{"formula": "AsS", "sg": "No. 15", "case": "1.5 GPa", "xc": "HSE06+D3(BJ)", "computed band gap E_g [eV]": 1.81, "observed": "AsS (α-realgar, P21/c) at ambient pressure: band gap 2.4 eV"}
{"formula": "BaGe3Te4", "sg": "No. 6", "xc": "SCAN0", "absorption edge at α = 10 μm⁻¹ [eV]": 2.112, "optical reflectivity at a wavelength of 589 nm [%]": 38.08, "real refractive index (589 nm)": 4.170, "optical constant k at λ = 589 nm": 0.456, "real refractive index (193 nm)": 1.434, "optical constant k at λ = 193 nm": 2.358}
{"formula": "Ti9O17", "sg": "P-1", "case": "+2% biaxial strain in the (010) plane, other dimensions held", "xc": "BEEF-vdW", "DOS near E_F (about ±0.4 eV) [states/eV per atom]": 0.587}
{"formula": "Mg2ZnAs2", "sg": "No. 72", "xc": "PET-OMat-S (machine-learned potential)", "ΔE_f [eV per atom]": -0.41}
{"formula": "Ir3PtCu2", "sg": "No. 99", "xc": "r²SCAN", "volume [Å³/atom]": 13.6}
{"formula": "Mo2Ti2S3Te5", "sg": "No. 156", "xc": "HSE", "DOS near E_F (about ±0.4 eV) [states/eV per atom]": 0.202}
{"formula": "Li2HPS4", "sg": "No. 1", "xc": "GGA-PBEsol", "hole eff. mass (directional harmonic avg.) [m0]": 1.509}
{"formula": "ramsdellite TiO2", "case": "(100) in-plane biaxial strain of -1%", "xc": "GGA-PBEsol", "volume [Å³/atom]": 11.2, "observed": "unstrained TiO2 (Pnma): volume 11.43 Å³/atom (diffraction)"}
{"formula": "VSn2PtS8", "sg": "P2/m", "case": "-3.6% uniaxial strain along [100]", "xc": "rev-vdW-DF2", "unit-cell parameter a [Å]": 6.002, "b-axis length [Å]": 3.587, "lattice constant c [Å]": 11.32, "theoretical density [g/cm^3]": 5.044, "mean nearest-neighbor separation [Å]": 2.468, "shortest Sn–X distance (X in the first shell) [Å]": 2.531}
{"formula": "TlSeS", "sg": "P21/c", "case": "at 6 GPa", "xc": "rev-vdW-DF2", "volume [Å³/atom]": 23.2}
{"formula": "P2S3", "sg": "No. 14", "xc": "PET-MAD-S 1.6+D3(BJ) (machine-learned potential)", "ΔE_f [eV per atom]": -0.26, "observed": "P2S3 (phase not stated): formation enthalpy -80 kJ/mol, or -0.166 eV/atom"}
{"formula": "C7H3ClN2O2", "sg": "No. 2", "xc": "HSE06+D3", "maximum distance from O to its first-shell neighbors [Å]": 1.221}
{"formula": "Li2BaSiO4", "sg": "No. 121", "xc": "HSE", "volume [Å³/atom]": 12.3, "observed": "Li2BaSiO4 (P63cm): volume 12.55 Å³/atom (298 K, diffraction)"}
{"formula": "VMnCoNi", "sg": "No. 47", "xc": "r²SCAN", "remark": "doubtful: it relaxed to a cell whose proportions differ from the given one's by over 8%", "volume [Å³/atom]": 11.8}
{"formula": "Rb2Al2PbSn", "sg": "No. 99", "xc": "GGA-PBEsol", "volume [Å³/atom]": 32.1}
{"formula": "Bi2SSe2", "sg": "C2/m", "case": "at 0.5 GPa", "xc": "GW (G0W0 from HSE06)", "computed band gap E_g [eV]": 1.56}